First-principles data

compound, symmetry, case, theory, volume [Å³ per atom], experiment
Na₂ZnBr₄, Pnma, -1.6% (001) biaxial strain, PBEsol, 28.8, unstrained Na2ZnBr4 (Pnma): volume = 29.81 Å³/atom (diffraction)
VNi15Al4, P4/mmm, -, PBE, 11.2, -
TiPtSi, F4̄3m, -, LDA, 16.3, -
rutile GeO₂, P4₂/mnm, -, PBE, 9.8, volume = 9.26 Å³/atom (diffraction)
CrMoN₂, P6₃/mmc, -, PET-OMat-S (machine-learned potential), 9.1, -
Bi₂RuFeO₆, R3, uniaxial strain ε = -0.8% along [0001], CHGNet 0.3.0 (machine-learned potential), 13.0, -
ordered AlP₀.₅As₀.₂₅Sb₀.₂₅, Pmm2, -, PBE, 23.6, -
Li₃Ge, Fm3̄m, -, MACE-MPA-0 (machine-learned potential), 15.1, -